Ca₃Mg₃Te₂O₁₂ (R3) / DFT (r2SCAN) (remark: without LO-TO splitting) / maximum zone-center phonon frequency (no LO-TO splitting): 773 cm⁻¹
AgSbP₂Se₆ (R3̄) / DFT (r2SCAN) (remark: without LO-TO splitting) / maximum zone-center phonon frequency (no LO-TO splitting): 459 cm⁻¹
defect chalcopyrite CdIn2Te4 (I-4) / r2SCAN+rVV10 (remark: without LO-TO splitting) / maximum zone-center phonon frequency (no LO-TO splitting): 177 cm⁻¹ [experiment: CdIn2Te4 (I-42m): highest zone-centre phonon 169 cm⁻¹ (infrared reflectivity)]
LuBeF₅ (C2/c) / DFT (r2SCAN) (remark: without LO-TO splitting) / maximum zone-center phonon frequency (no LO-TO splitting): 870 cm⁻¹
NaTlSe₂ (R3̄m) / DFT (r2SCAN) (remark: without LO-TO splitting) / maximum zone-center phonon frequency (no LO-TO splitting): 163 cm⁻¹
Sb₂TeS₂ (P2₁/c) / r2SCAN+rVV10 (remark: without LO-TO splitting) / maximum zone-center phonon frequency (no LO-TO splitting): 337 cm⁻¹
RbAg₂Sc₃Te₆ (C2/m) / r2SCAN+rVV10 (remark: without LO-TO splitting) / maximum zone-center phonon frequency (no LO-TO splitting): 244 cm⁻¹
KLiO (P6₃/mmc) / DFT (r2SCAN) (remark: without LO-TO splitting) / maximum zone-center phonon frequency (no LO-TO splitting): 549 cm⁻¹
Na₂Sr(CO₃)₂ (P1) / DFT (r2SCAN) (remark: without LO-TO splitting) / maximum zone-center phonon frequency (no LO-TO splitting): 1464 cm⁻¹
KTl₂GaF₆ (Fm3̄m) / DFT (r2SCAN) (remark: without LO-TO splitting) / maximum zone-center phonon frequency (no LO-TO splitting): 550 cm⁻¹
RbSnBr₃ (Imma) / r2SCAN+rVV10 (remark: without LO-TO splitting) / maximum zone-center phonon frequency (no LO-TO splitting): 154 cm⁻¹
KSrBi (P4/nmm) / r2SCAN+rVV10 (remark: without LO-TO splitting) / maximum zone-center phonon frequency (no LO-TO splitting): 136 cm⁻¹
phenakite-type Li₂BeF₄ / r2SCAN+rVV10 (remark: without LO-TO splitting) / maximum zone-center phonon frequency (no LO-TO splitting): 882 cm⁻¹
SbBO₃ (Pc) / r2SCAN+rVV10 (remark: without LO-TO splitting) / maximum zone-center phonon frequency (no LO-TO splitting): 1307 cm⁻¹
CsBaF₃ (Cmcm) / DFT (r2SCAN) (remark: without LO-TO splitting) / maximum zone-center phonon frequency (no LO-TO splitting): 345 cm⁻¹
CsBa₂SnS₄Cl (P2₁/c) / r2SCAN+rVV10 (remark: without LO-TO splitting) / maximum zone-center phonon frequency (no LO-TO splitting): 385 cm⁻¹
avogadrite (KBF4) (Pnma) / r2SCAN+rVV10 (remark: without LO-TO splitting) / maximum zone-center phonon frequency (no LO-TO splitting): 1164 cm⁻¹
KClF₂ (R3̄m) / hybrid DFT (HSE06) (remark: without LO-TO splitting) / maximum zone-center phonon frequency (no LO-TO splitting): 481 cm⁻¹
SrCaIBr₃ (Pc) / r2SCAN+rVV10 (remark: without LO-TO splitting) / maximum zone-center phonon frequency (no LO-TO splitting): 195 cm⁻¹
KHfF₅ (C2/c) / DFT (r2SCAN) (remark: without LO-TO splitting) / maximum zone-center phonon frequency (no LO-TO splitting): 601 cm⁻¹
BaB2P4 (C2) / r2SCAN+rVV10 (remark: without LO-TO splitting) / maximum zone-center phonon frequency (no LO-TO splitting): 693 cm⁻¹
K₂Hf(BO₃)₂ (R3̄m) / DFT (r2SCAN) (remark: without LO-TO splitting) / maximum zone-center phonon frequency (no LO-TO splitting): 1226 cm⁻¹
Tl₂SrCl₄ (I4/mmm) / DFT (r2SCAN) (remark: without LO-TO splitting) / maximum zone-center phonon frequency (no LO-TO splitting): 193 cm⁻¹
RbScF4 (P4/mmm) / DFT (r2SCAN) (remark: without LO-TO splitting) / maximum zone-center phonon frequency (no LO-TO splitting): 508 cm⁻¹
PbLuCuSe2S (Pnma) / DFT (r2SCAN) (remark: without LO-TO splitting) / maximum zone-center phonon frequency (no LO-TO splitting): 287 cm⁻¹
Li2MgCl4 (Pna21) / DFT (r2SCAN) (remark: without LO-TO splitting) / maximum zone-center phonon frequency (no LO-TO splitting): 416 cm⁻¹
CsAgZrS₃ (Cmcm) / DFT (r2SCAN) (remark: without LO-TO splitting) / maximum zone-center phonon frequency (no LO-TO splitting): 315 cm⁻¹
Ta₂B₂O₇(C₂O₄) (Cm) / DFT (PBE) (remark: without LO-TO splitting) / maximum zone-center phonon frequency (no LO-TO splitting): 1692 cm⁻¹
ScInF₆ (Fm3̄m) / DFT (r2SCAN) (remark: without LO-TO splitting) / maximum zone-center phonon frequency (no LO-TO splitting): 645 cm⁻¹
LaB₂N₃ (Cm) / DFT (r2SCAN) (remark: without LO-TO splitting) / maximum zone-center phonon frequency (no LO-TO splitting): 1168 cm⁻¹
Cs₂AgYF₆ (Fm3̄m) / hybrid DFT (HSE06) (remark: without LO-TO splitting) / maximum zone-center phonon frequency (no LO-TO splitting): 483 cm⁻¹
BaGeF₆ (R3̄m) / DFT (r2SCAN) (remark: without LO-TO splitting) / maximum zone-center phonon frequency (no LO-TO splitting): 627 cm⁻¹